First-principles data

1. Pt$_{2}$S$_{2}$SeTe (P3m1, no. 156): r2SCAN+rVV10 lattice constant a 3.711 Å, lattice constant c 10.60 Å, density 8.685 g/cm³, mean distance to the nearest neighbour 2.485 Å
2. B2 IrAl (Pm-3m, no. 221): r2SCAN lattice constant a 2.993 Å, density 13.58 g/cm³, mean distance to the nearest neighbour 2.592 Å, shortest distance from Al to its first shell of neighbours 2.592 Å, longest distance from Al to its first shell of neighbours 2.592 Å [observed: a = 2.988 Å (polycrystal, X-ray diffraction), density 13.709 g/cm³ (X-ray)]
3. TiNbMoSi$_{6}$ (P2, no. 3): r2SCAN lattice constant a 4.708 Å, lattice constant b 6.504 Å, lattice constant c 4.717 Å, density 5.366 g/cm³, mean distance to the nearest neighbour 2.534 Å, β of the conventional cell 119.7 °
4. B$_{7}$P$_{2}$As$_{3}$Sb$_{2}$ (R3m, no. 160): r2SCAN lattice constant a 3.433 Å, lattice constant c 58.98 Å, density 5.014 g/cm³, mean distance to the nearest neighbour 2.047 Å, shortest distance from Sb to its first shell of neighbours 2.161 Å, longest distance from Sb to its first shell of neighbours 2.289 Å
5. LiSrP (P4/nmm, no. 129): r2SCAN lattice constant a 4.372 Å, lattice constant c 6.822 Å, density 3.198 g/cm³, mean distance to the nearest neighbour 2.790 Å
6. Ba$_{2}$SiGeO$_{6}$ (P2$_{1}$, no. 4): PBEsol lattice constant a 4.567 Å, lattice constant b 12.64 Å, lattice constant c 5.637 Å, density 4.810 g/cm³, β of the conventional cell 90.19 °
7. MgMo$_{2}$O$_{4}$ (Fd-3m, no. 227): r2SCAN lattice constant a 8.523 Å, density 6.013 g/cm³, mean distance to the nearest neighbour 1.942 Å
8. Sc$_{3}$Ga (I4/mmm, no. 139): PBEsol lattice constant a 4.211 Å, lattice constant c 9.162 Å, density 4.183 g/cm³, mean distance to the nearest neighbour 2.978 Å
9. TaNbC$_{2}$ (R3m, no. 160): PBEsol lattice constant a 3.097 Å, lattice constant c 16.16 Å, density 11.06 g/cm³, mean distance to the nearest neighbour 2.201 Å
10. Hf2Au3Cu (P4mm): r2SCAN lattice constant a 3.491 Å, lattice constant c 8.646 Å, density 15.94 g/cm³, mean distance to the nearest neighbour 2.796 Å
11. KSmSe$_{2}$ (R-3m, no. 166), P = 1 GPa: PBEsol lattice constant a 4.234 Å, lattice constant c 22.21 Å, density 5.019 g/cm³, mean distance to the nearest neighbour 2.985 Å, shortest distance from Sm to its first shell of neighbours 2.895 Å, longest distance from Sm to its first shell of neighbours 2.895 Å
12. Sc$_{4}$InN$_{5}$ (Immm, no. 71): HSE06 lattice constant a 3.202 Å, lattice constant b 4.522 Å, lattice constant c 15.95 Å, density 5.243 g/cm³, mean distance to the nearest neighbour 2.231 Å, mean distance from Sc to its 6 nearest neighbours 2.251 Å
13. HgZnSeTe (R3m): r2SCAN lattice constant a 4.348 Å, lattice constant c 42.51 Å, density 6.765 g/cm³, mean distance to the nearest neighbour 2.604 Å
14. TaNbPdNi (P4mm, no. 99): r2SCAN lattice constant a 3.210 Å, lattice constant c 5.984 Å, density 11.82 g/cm³, mean distance to the nearest neighbour 2.639 Å
15. Ti$_{3}$C$_{2}$Si (P6$_{3}$/mmc, no. 194): r2SCAN lattice constant a 3.067 Å, lattice constant c 17.68 Å, density 4.511 g/cm³, mean distance to the nearest neighbour 2.206 Å [observed: a = 3.07, c = 17.67 Å, density 4.5 g/cm³ (polycrystal, 298 K)]
16. Ti$_{2}$Rh (I4/mmm, no. 139), uniaxially strained by -3% along [001]: r2SCAN lattice constant a 3.076 Å, lattice constant c 9.512 Å, density 7.328 g/cm³, mean distance to the nearest neighbour 2.666 Å, shortest distance from Ti to its first shell of neighbours 2.666 Å, longest distance from Ti to its first shell of neighbours 3.215 Å [observed: unstrained Ti2Rh (MoSi2 type, I4/mmm): a = 3.078, c = 9.882 Å; unstrained Ti2Rh (phase not stated): density 6.76 g/cm³]
17. YScO$_{4}$ (Cm, no. 8), (010)-plane biaxial strain: +1%: r2SCAN lattice constant a 6.754 Å, lattice constant b 3.519 Å, lattice constant c 6.004 Å, density 4.631 g/cm³, mean distance to the nearest neighbour 1.930 Å, shortest distance from Y to its first shell of neighbours 2.214 Å
18. WMo$_{3}$N$_{4}$ (Cmm2, no. 35): PBEsol lattice constant a 5.672 Å, lattice constant b 5.689 Å, lattice constant c 4.930 Å, density 11.02 g/cm³, mean distance to the nearest neighbour 2.153 Å
19. Ti$_{2}$CAs (P6$_{3}$/mmc, no. 194): r2SCAN lattice constant a 3.202 Å, lattice constant c 11.94 Å, density 5.720 g/cm³, mean distance to the nearest neighbour 2.281 Å, shortest distance from Ti to another atom 2.170 Å
20. Sr$_{2}$InSi (Amm2, no. 38): r2SCAN lattice constant a 4.433 Å, lattice constant b 4.812 Å, lattice constant c 12.03 Å, density 4.119 g/cm³, mean distance to the nearest neighbour 3.071 Å
21. W3Ta8Mo (Immm), at 16 GPa: r2SCAN lattice constant a 4.505 Å, lattice constant b 6.379 Å, lattice constant c 13.49 Å, density 17.95 g/cm³, mean distance to the nearest neighbour 2.739 Å, shortest distance from W to its first shell of neighbours 2.743 Å
22. Hf$_{2}$ZrSe$_{2}$Te$_{4}$ (P3m1, no. 156), uniaxially strained by -0.8% along [11-20]: r2SCAN+D3(BJ) lattice constant a 3.903 Å, lattice constant c 19.80 Å, density 7.130 g/cm³, mean distance to the nearest neighbour 2.789 Å, shortest distance from Te to its first shell of neighbours 2.863 Å, longest distance from Te to its first shell of neighbours 2.915 Å
23. TaCr$_{2}$Mn (F-43m, no. 216): r2SCAN lattice constant a 5.886 Å, density 11.07 g/cm³, mean distance to the nearest neighbour 2.549 Å, shortest distance from Cr to its first shell of neighbours 2.549 Å, longest distance from Cr to its first shell of neighbours 2.549 Å
24. BaCu$_{4}$As$_{2}$ (Cmmm, no. 65), (100)-plane biaxial strain: +1.2%: r2SCAN lattice constant a 4.056 Å, lattice constant b 15.52 Å, lattice constant c 4.174 Å, density 6.843 g/cm³, mean distance to the nearest neighbour 2.558 Å, shortest distance from Ba to its first shell of neighbours 3.460 Å